Computed values

* rhombohedral Li3Y3ZrSe8 [R-3m, no. 166]: DFT-r2SCAN V/N 24.3 A^3/atom
* cubic Fr2KErCl6 [Fm-3m, no. 225]: r²SCAN+rVV10 V/N 33.8 A^3/atom
* hexagonal Na3Sr3BiSb2 [P-62m, no. 189]: r²SCAN+rVV10 V/N 31.9 A^3/atom
* triclinic C14H13O5P [P-1, no. 2]: r²SCAN+rVV10 V/N 9.5 A^3/atom
* tetragonal UFe4Al8 [I4/mmm, no. 139]: DFT-r2SCAN V/N 14.7 A^3/atom
* orthorhombic Ti4Mn2Ge5 [Ibam, no. 72]: DFT-r2SCAN V/N 15.1 A^3/atom
* cubic HfTiCoCu [F-43m, no. 216]: DFT-r2SCAN V/N 15.2 A^3/atom
* monoclinic In2Te3 [C2/m, no. 12]: r²SCAN+rVV10 V/N 35.5 A^3/atom [lab value: In2Te3 (F-43m): volume = 35.18 Å³/atom (diffraction)]
* tetragonal CsCuC2 [P42/mmc, no. 131]: DFT-r2SCAN V/N 28.0 A^3/atom
* triclinic Na6(PF6)F6 [P-1, no. 2]: DFT-r2SCAN V/N 13.6 A^3/atom
* monoclinic CuAu8Ge2 [C2/m, no. 12]: DFT-r2SCAN V/N 17.5 A^3/atom
* tetragonal Cs2ZnGeTe4 [I-42m, no. 121]: r²SCAN+rVV10 V/N 36.4 A^3/atom
* half-Heusler TmPdBi: DFT-r2SCAN V/N 24.1 A^3/atom
* monoclinic C5H9NO2PbS [P21, no. 4]: r²SCAN+rVV10 V/N 9.7 A^3/atom [lab value: volume = 9.93 Å³/atom (123 K, diffraction)]
* tetragonal RhPd12Pt3 [P4/mmm, no. 123]: DFT-r2SCAN V/N 14.9 A^3/atom
* BaPu(BO3)2 [R-3]: DFT-r2SCAN V/N 14.3 A^3/atom
* trigonal Ti3CAsN [P-3m1, no. 164]: DFT-r2SCAN V/N 11.9 A^3/atom
* Li2V3O6 [P1]: r²SCAN+U V/N 9.7 A^3/atom
* rhombohedral ZnTiSb(PO4)3 [R3c, no. 161]: DFT-r2SCAN V/N 12.2 A^3/atom
* orthorhombic TaRhB2 [Pnma, no. 62]: DFT-r2SCAN V/N 10.6 A^3/atom
* cubic RuRhIn2 [Fm-3m, no. 225]: DFT-r2SCAN V/N 16.4 A^3/atom
* monoclinic ScZn11Si [C2/m, no. 12]: DFT-r2SCAN V/N 14.8 A^3/atom
* CsH2PO3Se [Cm]: DFT-r2SCAN V/N 17.7 A^3/atom
* monoclinic C10H14O4 [C2, no. 5]: r²SCAN+rVV10 V/N 7.8 A^3/atom